Calculated properties

In experiments on K3Au3Sb2 (R-3m), the volume is 29.83 Å³/atom (diffraction).
Task: estimate the LDA result for K₃Au₃Sb₂ (R3̄m).
Answer: V/N 27.1 Å^3/atom

Q: What does r2SCAN give for a neutral vacant O site (VO) (site 1 of 2) in Mg₂TiGeO₆ (R3) (supercell size: 40 atoms, reference: pure elements) (remark: doubtful: it includes the strain energy of another functional's geometry)?
A: The ΔEf is 4.99 eV.

Q: What does PBE give for ordered InAl₀.₂₅Ga₀.₇₅O₃ (R3)?
A: The density ρ is 6.551 g/cc, the ⟨dNN⟩ is 1.986 Å, the cell length a is 5.291 Å, the lattice constant c is 27.83 Å, the mean interatomic distance between aluminum and its 6 nearest neighbouring atoms is 1.977 Å and the mean interatomic distance between gallium and its 6 nearest neighbouring atoms is 2.048 Å.

When GaTe (C2/m) is measured, the band gap is 1.67 eV (nanostructure, 4 layers, room-temperature photoluminescence peak).
Task: estimate the HSE06@PBE result for a sheet of GaTe (R3m) (3 layers).
Answer: calculated electronic band gap 1.03 eV

Task: estimate the LDA result for the (010) surface of vanadium pentoxide (V₂O₅) (Pmmn) (film 11.6 angstroms in thickness).
Answer: IP 6.53 eV

Q: What does PBEsol give for InScGaN₃ (Cm)?
A: The electron effective mass m* is 0.29 m0.

Q: What does PBEsol give for the TeSe(100) surface (C2) (film 22.3 angstroms in thickness)?
A: The EA is 4.84 eV.

Q: What does r2SCAN give for the layered alpha-lithium aluminate(112̄0) surface (film 8.5 angstroms in thickness) (remark: doubtful: it includes the strain energy of another functional's geometry)?
A: The surface energy γ is 2.23 J/m².

In the lab, MoTe2 (P63/mmc) shows an ionisation energy of 4.9 eV ((0001) face, photoemission).
Q: What does PW91 give for a sheet of 3R-MoTe2 (R3m) (1 layer)?
A: The IP is 4.92 eV.

Q: What does PBE give for InGaO₃ (R3c)?
A: The mh* (harmonic average over directions) is 1.574 m0.

Task: estimate the LDA result for a neutral vacant C site (VC) (next to 2 Nb and 3 Ta) in ordered Ta₀.₅Nb₀.₅C (P6̄m2) (supercell size: 32 atoms, reference: pure elements).
Answer: ΔEf 1.78 eV

Q: What does PET-OMat-S (machine-learned potential) give for a neutral Mo antisite on the Se site (MoSe) (site 2 of 4) in TaMo₃S₄Se₄ (P3m1) (supercell size: 36 atoms, reference: pure elements) (remark: doubtful: it includes the strain energy of another functional's geometry)?
A: The ΔEf is 4.20 eV.

Q: What does HSE06@PBE give for a neutral vacant Se site (VSe) (next to 4 Cd) in ordered Mg₀.₃₇₅Cd₀.₆₂₅Se₀.₂₅Te₀.₇₅ (R3m) (cell size N_atoms = 48)?
A: The calculated largest gap near EF is 1.809 eV and the calculated E_LUMO − E_HOMO is 1.809 eV.

Q: What does PBE+D3(BJ) give for AlBNP (P-6m2)?
A: The cell length a is 3.163 Å and the lattice constant c is 6.483 Å.

Task: estimate the LDA result for the ordered Ga₀.₅Al₀.₅P₀.₂₅As₀.₇₅(112̄0) surface (R3m) (film 7.9 angstroms in thickness).
Answer: IP 5.44 eV

Q: What does PBE give for TiV2W3N6 (Imm2)?
A: The V/N is 9.6 Å^3/atom.

Q: What does r2SCAN give for the CsAgF₃(100) surface (I4/mcm) (film 9.5 angstroms in thickness)?
A: The workfunction is 6.42 eV.

Q: What does LDA give for MoN (P63/mmc)?
A: The mean density of states in a window of roughly ±0.4 eV centred on EF is 0.390 states/eV per atom.

Q: What does PBE give for the InSb₃Se₂Te₄(010) surface (Cm) (film 4.2 angstroms in thickness)?
A: The calculated electronic band gap is 1.38 eV.

Q: What does PBEsol give for the (10-10) surface of Fe3Co3NiPd2 (P31m) (7.7 Å film) (remark: doubtful)?
A: The surface energy γ is 2.23 J/m².

Q: What does HSEsol give for a neutral vacant H site (VH) in Mn₂NH (R3̄m) (cell size N_atoms = 28)?
A: The M_tot per cell is 43.68 Bohr magnetons and the maximum local spin moment is 2.948 Bohr magnetons.

Q: What does PBEsol give for ordered YSc₂Al₀.₅Ga₀.₅N₄ (Cmmm)?
A: The compression modulus is 197 GPa.

Q: What does HSE06+D4 give for the ordered Ga₀.₄In₀.₆As(112̄0) surface (R3m) (film 8.4 angstroms in thickness)?
A: The calculated electronic band gap is 1.62 eV.

Task: estimate the PBE result for ordered Al₀.₅In₀.₅GaO₃ (R3).
Answer: average ε∞ 4.317, polarization-averaged long-wavelength refractive index 2.078 and optical birefringence (extraordinary minus ordinary) -0.026